Relaxed structures from a DFT study of As on F's site in CaF2 (Fm-3m)

They can include metastable forms and reference structures, such as a clean host or a free molecule. Learned potentials proposed many of the starting structures, and made any amorphous part.

A periodic cell (AsCa39F77), relaxed in r2SCAN:
117
Lattice="-8.1575 5.4383 8.1575 -8.1575 -8.1575 5.4383 8.1575 5.4383 8.1575" pbc="T T T"
F -1.423 -1.407 1.381
Ca -2.758 0.029 2.723
F 1.346 1.353 3.718
F -3.999 -3.966 4.018
F -4.081 -1.319 4.081
F -1.34 -1.325 4.062
F -4.089 1.398 4.09
F -1.383 1.444 4.116
Ca -5.286 -5.233 5.387
Ca -2.677 -2.664 5.437
Ca -5.443 0.023 5.436
Ca -0.013 0.008 5.389
Ca 2.707 2.725 5.371
Ca -2.771 2.743 5.481
F 1.347 1.362 6.659
F -4.013 -4.019 6.799
F -6.818 -3.797 6.753
F -4.071 -1.34 6.788
F -1.338 -1.337 6.79
F -6.803 -1.238 6.793
F -6.806 1.403 6.79
F -4.076 1.353 6.805
F -1.366 1.358 6.799
F -6.861 4.088 6.81
F -4.103 4.1 6.828
F -1.355 4.069 6.806
F 1.347 4.073 6.777
F 4.027 4.063 6.768
As -6.791 -6.794 7.006
Ca -5.453 -2.691 8.145
Ca 0.005 2.711 8.132
Ca 7.958 5.285 8.126
Ca -8.461 -5.162 8.205
Ca -8.165 0.013 8.16
Ca -2.71 -0.011 8.158
Ca -5.436 2.669 8.159
Ca -2.668 5.434 8.153
F -6.89 -4.084 9.525
F -4.111 -4.098 9.486
F -6.813 -1.401 9.52
F -4.086 -1.372 9.507
F -1.366 -1.362 9.522
F -9.537 -1.314 9.516
F -6.8 1.247 9.528
F -4.058 1.31 9.526
F -1.326 1.324 9.523
F -9.529 1.374 9.517
F 1.348 1.363 9.473
F -3.956 3.95 9.494
F -1.317 4.055 9.515
F 1.358 4.079 9.495
F 4.066 4.097 9.495
F -9.68 -3.93 9.612
F -6.738 3.804 9.554
Ca -2.763 -2.732 10.849
Ca 2.718 2.76 10.844
Ca -8.171 -2.683 10.904
Ca -10.864 0.026 10.87
Ca -5.447 -0.022 10.876
Ca 0.002 -0.014 10.935
Ca -2.646 2.642 10.878
Ca -8.148 2.697 10.887
Ca -5.153 5.152 10.935
Ca 0.014 5.446 10.863
F -6.812 -1.351 12.243
F -4.097 -1.383 12.224
F -1.394 -1.401 12.213
F -12.23 -1.298 12.242
F -9.518 -1.339 12.234
F -4.098 1.329 12.228
F 1.395 1.388 12.181
F -1.336 4.094 12.214
F 1.377 4.099 12.218
F -1.365 6.794 12.241
F 1.346 6.809 12.24
F -1.339 1.334 12.256
F -9.501 1.371 12.256
F -6.786 1.363 12.254
F -3.938 3.925 12.347
F -6.731 4.081 12.296
F -4.084 6.726 12.275
F 1.345 -1.338 12.535
Ca -5.462 -2.716 13.584
Ca -8.148 0.014 13.61
Ca -2.789 0.006 13.585
Ca -5.45 2.689 13.643
Ca -0.01 2.786 13.572
Ca -2.695 5.441 13.628
Ca -0.015 8.149 13.587
F -1.487 1.487 14.924
F -1.465 9.445 14.903
F -11.961 -1.431 14.991
F -9.418 -1.352 14.954
F -6.798 -1.349 14.957
F -4.192 -1.347 14.959
F -1.633 -1.313 14.951
F -9.501 1.384 14.963
F -6.817 1.373 14.986
F -4.119 1.373 14.989
F -6.822 4.091 14.999
F -4.121 4.113 14.982
F -1.376 4.106 14.968
F -4.113 6.799 14.952
F -1.373 6.796 14.968
Ca -10.854 -0.007 16.315
Ca -5.468 0.015 16.338
Ca -8.164 2.73 16.344
Ca -2.814 2.799 16.338
Ca -5.474 5.453 16.317
Ca -2.774 8.132 16.309
F -9.532 1.367 17.674
F -6.823 1.381 17.704
F -4.15 1.395 17.714
F -4.128 4.115 17.707
F -4.105 6.8 17.665
F -6.811 4.087 17.785
Ca -5.467 2.738 19.121

A periodic cell (AsCa20F39, charge +4), relaxed in HSE06 with forces of up to 0.11 eV/Å left:
60
Lattice="-2.7192 5.4383 8.1575 8.1575 5.4383 2.7192 -8.1575 5.4383 -2.7192" pbc="T T T"
F -6.625 6.709 -1.456
F -4.259 6.853 -1.217
Ca -2.437 2.714 -0.074
As -5.441 5.926 -0.108
Ca -2.637 8.263 -0.024
Ca -0.063 10.751 0.04
F -6.651 6.81 0.972
F -4.28 6.708 1.144
F -1.366 4.14 1.311
F 1.33 4.059 1.313
F 1.289 9.362 1.284
F -4.07 9.471 1.327
F -4.082 3.981 1.376
F -1.491 6.812 1.406
F 1.43 6.819 1.401
F -1.41 9.551 1.369
Ca -0.118 2.828 2.676
Ca 2.735 5.266 2.682
Ca -2.761 5.384 2.729
Ca -5.425 8.264 2.721
Ca 2.729 8.338 2.67
Ca -2.758 10.976 2.676
Ca -0.274 8.143 2.758
F 4.061 6.844 3.919
F -4.091 6.865 3.94
F 1.351 4.02 4.016
F -1.383 4.122 4.034
F 1.45 6.843 4.019
F 6.89 6.81 4.044
F -6.779 9.585 3.999
F -4.138 9.621 4.011
F -1.446 9.6 4.021
F -9.496 9.748 4.012
F -1.311 12.296 4.05
F 1.293 9.434 4.071
F -4.127 12.278 4.062
F -1.368 6.84 4.302
Ca 0.089 5.407 5.296
Ca -2.831 8.306 5.284
Ca -0.085 10.844 5.391
Ca -5.444 10.89 5.402
Ca -2.748 13.633 5.406
Ca 2.657 8.2 5.665
F 1.326 12.287 6.563
F -3.794 6.827 6.744
F -1.38 9.36 6.727
F -6.795 9.502 6.722
F -4.07 9.594 6.734
F 1.346 9.647 6.803
F 4.052 9.566 6.826
F -1.431 12.237 6.753
F -4.185 12.283 6.788
F 1.117 6.854 6.856
Ca -0.012 13.624 7.829
Ca 0.046 8.393 8.134
Ca -2.754 10.943 8.137
Ca 2.764 10.978 8.114
F 1.385 12.361 9.447
F 1.418 9.552 9.479
F 4.089 9.56 9.505

A periodic cell (AsCa20F39, charge +3, net moment 1 μB), relaxed in HSE06:
60
Lattice="-2.7192 5.4383 8.1575 8.1575 5.4383 2.7192 -8.1575 5.4383 -2.7192" pbc="T T T"
F -4.167 6.756 -1.333
As -5.556 6.139 -0.097
Ca -2.425 2.72 0.03
Ca -0.012 5.495 0.016
Ca -2.661 8.262 -0.047
F -4.373 6.85 1.097
F -1.044 1.404 1.346
F -6.802 6.768 1.272
F 1.348 9.531 1.295
F -1.396 9.57 1.335
F 1.358 3.929 1.382
F -4.036 3.981 1.437
F -1.332 4.154 1.407
F -1.558 6.835 1.401
F 3.936 6.844 1.374
F 1.32 6.897 1.442
F -4.074 9.494 1.376
Ca 2.719 5.28 2.725
Ca -0.279 8.161 2.735
Ca 2.726 8.454 2.714
Ca -2.721 10.928 2.72
Ca -0.114 2.876 2.829
Ca -2.754 5.398 2.783
Ca -5.438 8.294 2.816
F -4.084 6.847 3.961
F 1.492 6.861 4.044
F 4.138 6.858 3.978
F -9.528 9.535 4.014
F -1.398 4.148 4.117
F 1.333 4.088 4.123
F 1.273 9.409 4.093
F -6.803 9.592 4.079
F -4.083 9.555 4.109
F -1.436 9.555 4.07
F -4.067 12.231 4.093
F -1.354 12.288 4.07
F -1.363 6.818 4.181
Ca -0.056 10.855 5.407
Ca -2.745 13.595 5.442
Ca 0.006 5.517 5.486
Ca -2.729 8.187 5.457
Ca -5.403 10.842 5.47
Ca 2.733 8.169 5.682
F -4.088 6.792 6.744
F 1.345 12.285 6.694
F -6.705 9.39 6.775
F -4.007 9.547 6.833
F -1.356 9.557 6.79
F 1.355 9.6 6.793
F -1.398 12.23 6.789
F -4.134 12.263 6.826
F 1.36 6.85 6.871
F 4.056 9.552 6.862
F -1.359 6.826 7.046
Ca -0.016 13.603 7.903
Ca 0.026 8.309 8.051
Ca 2.692 10.957 8.13
F 1.365 9.509 9.493
F 4.056 9.54 9.49
Ca 5.396 10.786 10.782

A periodic cell (AsCa20F39), relaxed in HSE06 with forces of up to 0.35 eV/Å left:
60
Lattice="-2.7192 5.4383 8.1575 8.1575 5.4383 2.7192 -8.1575 5.4383 -2.7192" pbc="T T T"
As -5.654 7.043 -0.161
Ca -2.589 2.606 0.011
Ca -5.445 4.407 -0.026
Ca -2.802 8.161 0.051
F 1.249 4.133 1.242
F 1.239 9.308 1.224
F -1.231 6.676 1.314
F 1.419 6.771 1.313
F -4.123 9.718 1.348
F -1.422 4.053 1.357
F -1.399 9.489 1.354
F -4.007 4.017 1.495
F -7.06 6.953 1.461
F -3.459 7.332 2.002
Ca -0.099 2.856 2.745
Ca 2.675 5.395 2.677
Ca -0.148 8.03 2.697
Ca -5.391 8.188 2.669
Ca -2.727 10.852 2.71
Ca -2.734 5.438 2.8
F 1.368 6.799 4.032
F -9.519 9.468 4.042
F -6.806 9.481 4.048
F -1.408 9.483 4.046
F -1.422 4.091 4.117
F 1.276 4.168 4.082
F 6.989 6.763 4.088
F 4.128 6.872 4.072
F -4.091 9.491 4.091
F -4.124 12.174 4.081
F -1.472 12.239 4.051
F -1.368 6.76 4.171
F 1.221 9.366 4.151
F -4.138 6.715 4.264
Ca -2.76 8.114 5.432
Ca -5.43 10.824 5.405
Ca -0.063 10.844 5.392
Ca -2.775 13.556 5.443
Ca -0.009 5.424 5.473
Ca 2.708 8.064 5.525
F -6.735 12.318 6.584
F 1.321 6.765 6.743
F -6.678 9.336 6.681
F -1.374 9.493 6.713
F -1.387 12.189 6.738
F -4.061 9.46 6.796
F 1.349 9.505 6.768
F 4.039 9.45 6.842
F -4.117 12.195 6.78
F 1.354 12.165 6.755
F -4.054 6.716 6.859
F -1.379 6.771 6.977
Ca 0.019 13.458 8.013
Ca -0.012 8.262 8.086
Ca -2.744 10.863 8.096
Ca -2.745 16.195 8.132
Ca 2.695 10.836 8.175
F 4.061 9.461 9.54
F 1.348 9.551 9.471
F 1.373 12.211 9.52

A periodic cell (AsCa20F39, charge +4), relaxed in DD-RSH-CAM:
60
Lattice="-2.7192 5.4383 8.1575 8.1575 5.4383 2.7192 -8.1575 5.4383 -2.7192" pbc="T T T"
F -6.594 6.679 -1.454
F -4.315 6.902 -1.16
Ca -2.44 2.709 -0.077
As -5.445 5.971 -0.118
Ca -0.049 5.509 -0.012
Ca -2.632 8.275 -0.017
Ca -0.066 10.726 0.044
F -6.587 6.893 0.884
F -4.302 6.689 1.13
F 1.337 4.049 1.314
F -1.369 4.141 1.307
F 1.273 9.316 1.265
F -4.077 9.465 1.323
F -4.071 3.929 1.403
F -1.501 6.823 1.416
F 1.437 6.812 1.43
F -1.415 9.551 1.374
Ca -0.134 2.855 2.676
Ca 2.736 5.285 2.683
Ca -2.772 5.371 2.729
Ca -5.423 8.28 2.725
Ca 2.726 8.376 2.67
Ca -2.752 10.978 2.672
Ca -0.273 8.147 2.763
F 4.063 6.834 3.888
F -4.097 6.869 3.937
F 1.346 4.041 4.017
F -1.385 4.129 4.034
F 6.907 6.817 4.037
F 1.468 6.856 4.029
F -6.78 9.587 3.99
F -4.131 9.613 4.011
F -1.46 9.592 4.022
F -9.491 9.738 4.008
F -1.288 12.298 4.05
F 1.276 9.415 4.081
F -4.123 12.275 4.058
F -1.359 6.846 4.299
Ca 0.093 5.412 5.299
Ca -2.833 8.295 5.283
Ca -0.104 10.824 5.403
Ca -5.429 10.864 5.397
Ca -2.749 13.629 5.405
Ca 2.66 8.203 5.668
F 1.308 12.299 6.526
F -3.809 6.819 6.747
F -1.373 9.355 6.726
F -6.769 9.462 6.707
F -4.054 9.58 6.735
F 1.348 9.646 6.81
F 4.049 9.561 6.837
F -1.44 12.235 6.763
F -4.214 12.278 6.79
F 1.137 6.866 6.883
Ca -0.007 13.62 7.828
Ca 0.055 8.418 8.133
Ca 2.764 10.974 8.114
F 1.369 12.357 9.44
F 4.092 9.549 9.513
F 1.416 9.555 9.485

A periodic cell (AsCa20F39, charge +3, net moment 1 μB), relaxed in DD-RSH-CAM:
60
Lattice="-2.7192 5.4383 8.1575 8.1575 5.4383 2.7192 -8.1575 5.4383 -2.7192" pbc="T T T"
F -4.155 6.755 -1.305
As -5.549 6.212 -0.095
Ca -2.422 2.724 0.027
Ca -0.017 5.49 0.009
Ca -2.653 8.273 -0.044
F -4.409 6.892 1.069
F -1.041 1.408 1.336
F -6.784 6.763 1.268
F 1.323 9.444 1.268
F -1.401 9.582 1.335
F 1.361 3.931 1.38
F -4.041 3.974 1.442
F -1.333 4.162 1.409
F -1.575 6.839 1.407
F 3.913 6.843 1.377
F -4.075 9.499 1.384
F 1.313 6.863 1.461
Ca 2.72 5.283 2.728
Ca -0.284 8.163 2.729
Ca 2.722 8.461 2.714
Ca -2.724 10.923 2.73
Ca -0.124 2.884 2.827
Ca -2.743 5.39 2.798
Ca -5.443 8.303 2.829
F -4.08 6.847 3.951
F 1.519 6.859 4.048
F 4.147 6.865 3.968
F -9.525 9.534 4.007
F -1.397 4.148 4.121
F 1.331 4.083 4.124
F 1.259 9.384 4.096
F -6.806 9.599 4.086
F -4.087 9.556 4.119
F -1.442 9.553 4.068
F -4.064 12.231 4.094
F -1.347 12.287 4.065
F -1.354 6.816 4.189
Ca -0.056 10.853 5.402
Ca -2.742 13.594 5.442
Ca 0.01 5.511 5.493
Ca -2.729 8.192 5.457
Ca -5.4 10.841 5.478
Ca 2.734 8.17 5.685
F -4.09 6.793 6.736
F 1.346 12.284 6.693
F -6.698 9.37 6.774
F -4.004 9.549 6.833
F -1.351 9.558 6.784
F 1.362 9.612 6.787
F -1.4 12.227 6.789
F -4.131 12.267 6.831
F 1.362 6.851 6.881
F 4.061 9.551 6.866
F -1.355 6.823 7.047
Ca -0.018 13.598 7.902
Ca 0.034 8.322 8.035
Ca 2.697 10.957 8.125
F 1.37 9.509 9.492
F 4.057 9.537 9.485
Ca 5.393 10.776 10.769

A periodic cell (AsCa20F39, charge +2), relaxed in DD-RSH-CAM:
60
Lattice="-2.7192 5.4383 8.1575 8.1575 5.4383 2.7192 -8.1575 5.4383 -2.7192" pbc="T T T"
As -5.635 6.361 -0.177
Ca -2.694 8.241 -0.05
Ca -2.449 2.686 0.026
Ca -0.007 5.479 0.015
F -4.434 7.032 1.032
F 1.262 9.469 1.222
F 1.342 4.116 1.345
F -1.413 9.546 1.333
F -1.32 4.117 1.4
F -6.843 6.76 1.379
F -1.564 6.807 1.406
F 1.331 6.935 1.439
F 3.958 6.851 1.403
F -4.074 9.571 1.399
F -3.983 3.954 1.5
Ca 2.729 5.383 2.736
Ca -0.271 8.13 2.728
Ca 2.714 8.822 2.724
Ca -2.724 10.912 2.725
Ca -0.03 2.842 2.796
Ca -2.73 5.363 2.792
Ca -5.449 8.271 2.786
F -4.074 6.82 3.945
F 7.088 6.816 4.045
F 1.49 6.866 4.045
F 4.145 6.878 4.016
F -9.523 9.512 3.998
F -1.367 4.115 4.099
F 1.346 4.109 4.111
F -4.097 9.526 4.12
F -1.453 9.533 4.061
F -6.814 9.568 4.065
F -4.074 12.209 4.107
F -1.363 12.271 4.051
F -1.362 6.793 4.183
F 1.189 9.34 4.179
Ca -0.046 10.836 5.418
Ca -2.726 13.577 5.431
Ca 0.015 5.49 5.482
Ca -2.727 8.181 5.456
Ca -5.403 10.834 5.48
Ca 2.716 8.13 5.679
F -4.087 6.776 6.728
F -6.645 9.331 6.704
F 1.361 12.257 6.748
F -3.996 9.528 6.841
F -1.346 9.521 6.785
F 1.359 9.568 6.833
F -6.772 12.193 6.784
F -1.379 12.208 6.781
F -4.083 12.258 6.831
F 1.34 6.82 6.858
F 4.065 9.524 6.872
F -1.368 6.807 7.025
Ca -0.01 13.567 7.93
Ca 0.014 8.28 8.131
Ca 2.691 10.93 8.131
F 1.368 9.538 9.517
F 4.053 9.517 9.485
Ca 5.384 10.769 10.763

A periodic cell (AsCa20F39), relaxed in DD-RSH-CAM:
60
Lattice="-2.7192 5.4383 8.1575 8.1575 5.4383 2.7192 -8.1575 5.4383 -2.7192" pbc="T T T"
As -5.642 7.007 -0.155
Ca -2.585 2.601 0.011
Ca -5.453 4.372 -0.027
Ca -2.803 8.168 0.053
F 1.25 4.138 1.244
F 1.233 9.291 1.222
F -1.228 6.674 1.319
F 1.421 6.766 1.311
F -1.422 4.05 1.36
F 4.092 6.775 1.363
F -1.399 9.491 1.352
F -4.122 9.718 1.354
F -4.013 3.994 1.494
F -7.057 6.964 1.454
F -3.44 7.358 2.021
Ca 2.675 5.391 2.676
Ca -0.15 8.029 2.699
Ca -5.387 8.196 2.673
Ca -2.73 10.855 2.713
Ca -0.107 2.86 2.754
Ca -2.739 5.442 2.796
F 1.371 6.799 4.029
F -9.523 9.467 4.042
F -1.411 9.484 4.042
F -1.472 12.243 4.049
F -1.426 4.097 4.116
F 1.271 4.171 4.081
F 6.974 6.763 4.082
F 4.127 6.866 4.073
F -6.807 9.484 4.052
F -4.094 9.497 4.097
F -4.126 12.174 4.085
F -1.367 6.761 4.165
F 1.217 9.354 4.153
F -4.13 6.716 4.265
Ca -2.758 8.118 5.433
Ca -5.435 10.831 5.414
Ca -0.06 10.852 5.384
Ca -2.777 13.555 5.441
Ca -0.011 5.423 5.473
Ca 2.713 8.06 5.528
F -6.731 12.344 6.576
F 1.322 6.768 6.74
F -6.68 9.33 6.684
F -1.368 9.498 6.712
F -1.385 12.189 6.737
F -4.06 9.457 6.8
F 1.352 9.508 6.765
F 4.038 9.451 6.843
F -4.109 12.192 6.785
F 1.353 12.167 6.757
F -4.055 6.713 6.856
F -1.378 6.773 6.961
Ca 0.015 13.456 8.011
Ca -0.005 8.27 8.079
Ca -2.743 10.861 8.098
Ca -2.749 16.19 8.123
Ca 2.697 10.84 8.172
F 4.058 9.46 9.54
F 1.347 9.562 9.468

A periodic cell (AsCa20F39, charge +3, atomic moments summing to 0.6 μB), relaxed in r2SCAN:
60
Lattice="-2.7192 5.4383 8.1575 8.1575 5.4383 2.7192 -8.1575 5.4383 -2.7192" pbc="T T T"
F -4.149 6.762 -1.348
As -5.548 6.125 -0.11
Ca -2.655 8.251 -0.055
Ca -2.434 2.717 0.02
Ca -0.003 5.486 0.007
F -4.344 6.835 1.096
F -6.784 6.771 1.279
F 1.336 9.507 1.289
F -1.388 9.569 1.324
F 1.366 3.931 1.367
F -4.017 3.99 1.42
F -1.32 4.15 1.394
F -1.522 6.827 1.374
F 1.368 6.881 1.416
F 3.986 6.86 1.389
F -4.062 9.489 1.362
Ca 2.725 5.285 2.715
Ca -0.252 8.162 2.72
Ca 2.735 8.444 2.71
Ca -2.705 10.925 2.708
Ca -0.102 2.864 2.817
Ca -2.735 5.407 2.765
Ca -5.427 8.279 2.798
F -4.073 6.846 3.96
F 1.471 6.866 4.023
F 4.11 6.861 3.993
F -9.516 9.532 4.01
F -1.385 4.145 4.115
F 1.346 4.087 4.111
F 7.091 6.827 4.063
F 1.294 9.428 4.093
F -6.789 9.59 4.064
F -4.062 9.551 4.09
F -1.415 9.552 4.063
F -4.05 12.226 4.086
F -1.336 12.28 4.066
F -1.359 6.809 4.159
Ca -2.716 8.181 5.445
Ca -5.388 10.843 5.449
Ca -0.044 10.855 5.407
Ca -2.729 13.593 5.431
Ca 0.013 5.511 5.471
Ca 2.743 8.169 5.662
F -4.07 6.787 6.739
F 1.36 12.271 6.692
F -6.715 9.416 6.754
F -4.011 9.544 6.816
F -1.355 9.552 6.786
F 1.371 9.602 6.78
F 4.075 9.552 6.846
F -1.387 12.226 6.781
F -4.122 12.261 6.811
F 1.373 6.834 6.86
F -1.349 6.821 7.018
Ca 0.004 13.603 7.903
Ca 0.043 8.296 8.04
Ca 2.71 10.954 8.117
F 1.377 9.517 9.481
F 4.06 9.533 9.466
Ca 5.399 10.784 10.767
